Formula	Space group	Case	Method	Remark	Result	observed
CuCdAlS3	Cm, No. 8	(001)-plane biaxial strain: -2%	DSH	-	calculated smallest direct gap 2.682 eV	-
KMgPCl6	P312	-	LDA	-	calculated smallest direct gap 3.133 eV	-
KSrP	F-43m, No. 216	-	TASK	-	calculated smallest direct gap 2.728 eV	-
BaAuO4	P-1, No. 2	-	DD-r²SCANH	-	calculated smallest direct gap 2.820 eV	-
MgLu2SiO6	I4/m, No. 87	-	HSE06	-	calculated smallest direct gap 5.725 eV; hole mass (harmonic mean over directions) 1.989 m_e	-
trigonal AgC2N3	-	under +2.25% shear between [0001] and [11-20]	HSE06	-	calculated smallest direct gap 4.663 eV	-
ordered Ba0.5Ca0.5I0.25Br1.75	Cm, No. 8	-	HSE06+D3(BJ)	-	calculated smallest direct gap 4.750 eV; hole mass (harmonic mean over directions) 1.117 m_e; shear modulus (Hill average) 7.39 GPa; Young's modulus (Hill average) 19.16 GPa; Poisson's ratio (Hill average) 0.297	-
ordered RbIn0.5Al0.5S2	P2/m, No. 10	-	HSE06	-	calculated smallest direct gap 3.047 eV	-
ordered Ga0.4In0.6N	R3m, No. 160	-	LDA	doubtful: the gap is so narrow that the bands may be crossed or inverted	calculated smallest direct gap 0.043 eV	-
Nb2FePtSn2	I-42d, No. 122	(100)-plane biaxial strain: +3%	HSE06	-	calculated smallest direct gap 1.285 eV; energy relative to the unstrained cell 30.93 meV/atom; mean in-plane stress, positive in tension 8.585 GPa	-
ordered In0.25Ga0.75Sb	Pmm2, No. 25	-	r²SCANh	-	calculated smallest direct gap 0.666 eV	In0.25Ga0.75Sb (alloy, F-43m): band gap = 0.5 eV (polycrystal, 300 K, electrical and optical)
ordered Ge0.5Si2.5N4	F-43m, No. 216	uniaxial strain ε = +0.8% along [111]	PBEsol	-	calculated smallest direct gap 3.391 eV	-
IrTaO4	I41md, No. 109	-	PBEsol	-	calculated smallest direct gap 1.097 eV	-
Y2Se2Te	P-3m1, No. 164	keeping the Y2S2Te lattice	DD-PBE0	-	calculated smallest direct gap 2.020 eV	-
BaCu2HfTe4	I222, No. 23	-	SCAN	-	calculated smallest direct gap 1.350 eV	-
NaLi2AcP2	P-3m1	-	r²SCAN+D3(BJ)	-	calculated smallest direct gap 1.538 eV	-
Ba2SnPbO6	C2/m, No. 12	-	DD-r²SCANH	-	calculated smallest direct gap 1.947 eV	-
LT-TiPtGe	-	(110)-plane biaxial strain: -3%	N12-SX	-	calculated smallest direct gap 2.471 eV	-
elpasolite Cs2KAlF6	-	-	MS2	-	calculated smallest direct gap 7.659 eV	-
GeI2	R-3m	-	LDA (VWN)	-	calculated smallest direct gap 1.878 eV	GeI2 (P-3m1): band gap = 2.59 eV (optical measurement)
Sc2InAlN4	Pm	+1.5% biaxial strain in the (010) plane, other dimensions held	HSE06	-	calculated smallest direct gap 2.950 eV	-
Cs3Au2I	Immm, No. 71	-	PBEsol	-	calculated smallest direct gap 2.709 eV	-
KAlC2O6	R-3, No. 148	-	HSE12s	-	calculated smallest direct gap 7.638 eV	-
Rb2KTlI4	P2/m, No. 10	uniaxial strain ε = -1.2% along [100]	HSE06	-	calculated smallest direct gap 4.299 eV	-